According to LAK, BeNbOsGa in F-43m has a calculated smallest direct gap of 0.609 eV.

At the r²SCAN level, CsCuSe in Cmcm (+2.4% axial strain in the [100] direction) shows a calculated smallest direct gap of 1.821 eV.

At the GGA-PBEsol level, ScNbO4 in Cmc21 (+1.6% biaxial strain in the (001) plane) shows a calculated smallest direct gap of 2.740 eV. Experiment gives ScNbO4 (P2/c) an optical gap of 4.8 eV (from a fit with excitons, not a Tauc plot, at room temperature, by diffuse reflectance, on a powder).

According to HSE06, SrAuF5 in P-1 (same cell size and shape as CaAuF5) has a calculated smallest direct gap of 4.403 eV.

According to GGA-PBEsol, Ag6As2O6SeS in R3 has a calculated smallest direct gap of 0.642 eV.

According to HISS, MgGe4O9 in C2 has a calculated smallest direct gap of 6.202 eV.

At the HSE06 level, Mg2HgZn3Te6 in P3m1 shows a calculated smallest direct gap of 1.377 eV and a hole mass (harmonic mean over directions) of 0.301 m_e.

According to HSE06, Cd6S2Te3Se in P1 has a calculated smallest direct gap of 1.450 eV and a hole mass (harmonic mean over directions) of 0.303 m_e.

At the HSEsol level, Cs2PoI6 in I4/m (biaxially strained by +4.5% in the (001) plane) shows a calculated smallest direct gap of 2.484 eV.

At the HSE06 level, CuAl3P2Se2 in P-4m2 shows a calculated smallest direct gap of 1.917 eV.

According to HSE06+D3(BJ), BiIn2SbTe6 in Pm (+1.5% biaxial strain in the (001) plane) has a calculated smallest direct gap of 0.681 eV.

At the HSE06 level, Rb4GaBr5 in I4 (same cell size and shape as K4GaBr5) shows a calculated smallest direct gap of 4.246 eV.